DFT results

With GGA-PBEsol, we obtain for monoclinic GaAlO3 (space group C2/m) (+1.6% uniaxial strain along [100]) (remark: doubtful) a m_h* (harmonic average over directions) of 4.354 m_0. With GGA-PBEsol, we obtain for copper indium oxide (CuInO2) (space group R-3m) (constrained to the CuRhO2 lattice) a computed direct gap E_g,dir of 1.387 eV. With GGA-PBEsol, we obtain for Hg2Zn5S6Te (space group R3m) (biaxially strained by +2% in the (0001) plane) a lattice parameter along the a axis of 4.026 angstrom, a c-axis lattice parameter of 67.61 angstrom, a ρ of 5.500 g/cm3, a mean nearest-neighbour distance of 2.389 angstrom, a min. Zn–1NN distance of 2.296 angstrom and a distance from zinc to the furthest atom in its first coordination sphere of 2.625 angstrom. Calculations on barium indium niobate (Ba2InNbO6) (space group P4/mmm) with r²SCAN yield an average volume per atom of 14.5 Å3/atom. With LDA, we obtain for CoAg3Cu2 (space group P4mm) a net magnetic moment μ of 0.25 μ_B/atom. Calculations on Ga3Al2As2Sb3 (space group Imm2) with GGA-PBEsol (remark: doubtful: the gap is so narrow that the bands may be inverted) yield an average electron effective mass of 0.03 m_0. With GGA-PBEsol, we obtain for TiS (space group P-6m2) (+2% uniaxial strain along [0001], other dimensions held) (remark: doubtful) a density of states within about 0.2 eV of the Fermi energy of 0.183 states/eV per atom. Calculations on ordered W0.5Mo0.5Te2 (space group P21/m) (biaxially strained by +2.4% in the (001) plane) with rVV10 (remark: doubtful) yield a strain-induced change in total energy of 11.68 meV/atom. Calculations on ordered Hg0.5Mg0.5Se (space group P63mc) with r²SCAN+rVV10 (remark: doubtful: it includes the strain energy of another functional's geometry) yield an energy relative to the P3m1 phase of 5.66 meV/atom. With GGA-PBE, we obtain for PtPd2NiSi4 (space group Pm) (biaxially strained by +2.4% in the (100) plane) a density of states within about 0.2 eV of the Fermi energy of 0.322 states/eV per atom, a strain-induced change in total energy of 13.99 meV/atom and a mean biaxial stress (tension positive) of 6.056 GPa. Calculations on SmMn9Sn4 (space group I4/mcm) with GGA-PBE yield a formation enthalpy of 0.08 eV per atom. Calculations on Co2Al13Cd (space group Amm2) with rSCAN yield a density of states within about 0.4 eV of the Fermi energy of 0.386 states/eV per atom. Calculations on Hf5NbCN5 (space group P3m1) with GGA-PBE yield a formation enthalpy of -1.51 eV per atom. Calculations on Rb4Si2GeCS2 (space group Cm) (+1.6% [100] uniaxial strain) with GGA-PBE yield a lattice parameter along the a axis of 14.67 angstrom, a b-axis lattice constant of 5.962 angstrom, a c-axis lattice parameter of 7.404 angstrom, a ρ of 3.095 g/cm3, a mean nearest-neighbour distance of 2.572 angstrom and a min. Si–1NN distance of 1.816 angstrom. With r²SCAN+rVV10, we obtain for Li2HgGa2As (space group P3m1) a density of states within about 0.2 eV of the Fermi energy of 0.168 states/eV per atom. Calculations on ZrRuNiSi2 (space group I-4m2) with GGA-PBE yield an out-of-plane (c-axis) ρλ product of 8.943 10⁻¹⁶ Ω m². With GW (G0W0@PBEsol), we obtain for Ba2ZnMoO6 (space group Fm-3m) a computed direct gap E_g,dir of 3.716 eV. With r²SCAN, we obtain for Al2AsN (space group Cm) (-1% biaxial strain in the (010) plane) a strain-induced change in total energy of 2.053 meV/atom and a mean biaxial stress (tension positive) of -2.060 GPa. With HSE06@PBE, we obtain for Mg4CdZnAs4 (space group Pm) (biaxially strained by -0.5% in the (100) plane) a computed direct gap E_g,dir of 1.118 eV. Calculations on ordered Zr0.25Ti0.75O2 (space group C222) (biaxially strained by +2.4% in the (010) plane) with GGA-PBE yield a lattice parameter along the a axis of 5.574 angstrom, a b-axis lattice constant of 9.705 angstrom, a c-axis lattice parameter of 5.582 angstrom, a ρ of 3.990 g/cm3, a mean nearest-neighbour distance of 1.987 angstrom and a min. O–1NN distance of 1.957 angstrom. With PET-MAD-S 1.6 (machine-learned potential), we obtain for ordered W0.875Mo0.125 (space group P-4m2) (+2% [110] uniaxial strain) an average volume per atom of 16.3 Å3/atom. Calculations on orthorhombic tridymite (silicon(IV) oxide) (space group C2221) (+1.12% [001]/[010] shear strain) with GGA-PBEsol yield a computed direct gap E_g,dir of 5.443 eV. In the lab, unstrained SiO2 (P42/mnm) shows an optical gap of 8.75 eV (single crystal, 290 K, optical absorption threshold). With GGA-PBEsol, we obtain for Ba2ZrTiO6 (space group P4/mmm) (-1.5% [110] uniaxial strain) a strain averaged over the two transverse directions of 0.378 %. With optB88-vdW, we obtain for Ti2Pt2GeSi (space group R3m) an average electron effective mass of 0.55 m_0. Calculations on TaVO4 (space group P-421m) with PET-OMat-S (machine-learned potential) (remark: without LO-TO splitting) yield a highest Γ-point phonon frequency of 817 cm-1. With RPBE, we obtain for Sn2ZrS6 (space group P-3m1) (on the lattice of Sn2PtS6) a computed direct gap E_g,dir of 1.310 eV. Calculations on Pb2ZrSnO6 (space group Pmm2) with GGA-PBE yield a computed energy band gap of 2.59 eV. Calculations on ordered Cd0.75Zn0.25Se (space group P21) ([001] axis strained by +1.5%, remaining dimensions unchanged) with GGA-PBEsol yield a m_h* (harmonic average over directions) of 0.168 m_0, a strain-induced change in total energy of 1.149 meV/atom and a uniaxial stress σ (positive in tension) of 1.164 GPa. Calculations on SrCu2O2 (space group I41/amd) (biaxially strained by +2% in the (110) plane) with PET-OMat-S (machine-learned potential) yield an average volume per atom of 15.2 Å3/atom. Calculations on GeSi5N8 (space group Pm) (-1.6% uniaxial strain along [100]) with GGA-PBE yield a strain-induced change in total energy of 2.562 meV/atom and a uniaxial stress σ (positive in tension) of -4.417 GPa. Calculations on MgLiSn (space group F-43m) with PBE+D3(BJ) yield a density of states within about 0.2 eV of the Fermi energy of 0.401 states/eV per atom, an average electron speed at the Fermi level of 9.228 10⁵ m/s, a Voigt–Reuss–Hill shear modulus of 20.95 GPa, an aggregate Young's modulus Y (VRH) of 52.73 GPa, an elastic tensor component C11 of 56.42 GPa and an elastic tensor component C12 of 26.38 GPa. With MACE-MPA-0 (machine-learned potential), we obtain for CaCuOS (space group Pmmm) a formation enthalpy of -1.28 eV per atom.